rSCAN predicts that In<sub>6</sub>P<sub>3</sub>As<sub>2</sub>Sb (space group P3m1) has a theoretical band gap of 0.00 eV.
PBE+D3(BJ) gives Ga2TeSe (space group P-3m1) (P-3m1 order with 15% unlike pairs) a theoretical band gap of 0.19 eV. In the lab, GaTe0.5Se0.5 (alloy, monoclinic, C2/m) shows a band gap of 1.8 eV (nanostructure, photoluminescence).
HSE06@PBE predicts that Na<sub>2</sub>TaNbO<sub>6</sub> (space group R3) (+2% biaxial strain in the (0001) plane, other dimensions held) has a theoretical band gap of 4.58 eV.
optB88-vdW gives Co<sub>4</sub>Mn<sub>3</sub>Al (space group Im-3m) a theoretical band gap of 0.00 eV.